1. BaCdOPo (P63mc), +0.75% biaxial strain in the (10-10) plane: DFT-r2SCAN (remark: without LO-TO splitting) highest phonon wavenumber at q = 0 (without LO–TO splitting) 489 cm-1
2. Ti2Au2CuZnAl2 (P-4m2): PET-MAD-S 1.6 (machine-learned potential) (remark: without LO-TO splitting) highest phonon wavenumber at q = 0 (without LO–TO splitting) 295 cm-1
3. SrOBr (#12), at a pressure of 6 GPa: HSE06+D3 (remark: without LO-TO splitting) highest phonon wavenumber at q = 0 (without LO–TO splitting) 904 cm-1
4. SiTe2 (#122): DFT-PBEsol (remark: without LO-TO splitting) highest phonon wavenumber at q = 0 (without LO–TO splitting) 374 cm-1
5. As2S2Se (R-3m), on the lattice of Sb2S2Se: PET-OMat-S+D3(BJ) (machine-learned potential) (remark: without LO-TO splitting) highest phonon wavenumber at q = 0 (without LO–TO splitting) 250 cm-1
6. gamma'-MoC: HISS (remark: without LO-TO splitting) highest phonon wavenumber at q = 0 (without LO–TO splitting) 748 cm-1
7. MgPtCuPb (#216): PET-OMAD-S (machine-learned potential) (remark: without LO-TO splitting) highest phonon wavenumber at q = 0 (without LO–TO splitting) 219 cm-1
8. CaWO4 (I41/a), at 12 GPa: PET-OMat-S (machine-learned potential) (remark: without LO-TO splitting) highest phonon wavenumber at q = 0 (without LO–TO splitting) 880 cm-1 [experiment: CaWO4 (I41/a) at ambient pressure: highest zone-centre phonon = 910 cm⁻¹ (spontaneous Raman)]
9. LaPt3Al2 (P6/mmm): SG4 (remark: without LO-TO splitting) highest phonon wavenumber at q = 0 (without LO–TO splitting) 382 cm-1
10. LaAlSb2S6 (R3m): rVV10 (remark: without LO-TO splitting) highest phonon wavenumber at q = 0 (without LO–TO splitting) 320 cm-1
11. LiZnN (#216), uniaxially strained by +1% along [111]: DFT-PBEsol (remark: without LO-TO splitting) highest phonon wavenumber at q = 0 (without LO–TO splitting) 483 cm-1
12. TiRuW2N4 (Pmm2): DFT-PBEsol (remark: without LO-TO splitting) highest phonon wavenumber at q = 0 (without LO–TO splitting) 629 cm-1
13. CdZn4Se2Te3 (#160): DFT-r2SCAN (remark: without LO-TO splitting) highest phonon wavenumber at q = 0 (without LO–TO splitting) 224 cm-1
14. ordered Si0.5Ge2.5P4 (#9): PET-MAD-S 1.6 (machine-learned potential) (remark: without LO-TO splitting) highest phonon wavenumber at q = 0 (without LO–TO splitting) 513 cm-1
15. Ra2SrCaBr8 (C2/m), +1% uniaxial strain along [010]: DFT-r2SCAN (remark: without LO-TO splitting) highest phonon wavenumber at q = 0 (without LO–TO splitting) 156 cm-1
16. WMoIrCu (#47): HSE12 (remark: without LO-TO splitting) highest phonon wavenumber at q = 0 (without LO–TO splitting) 244 cm-1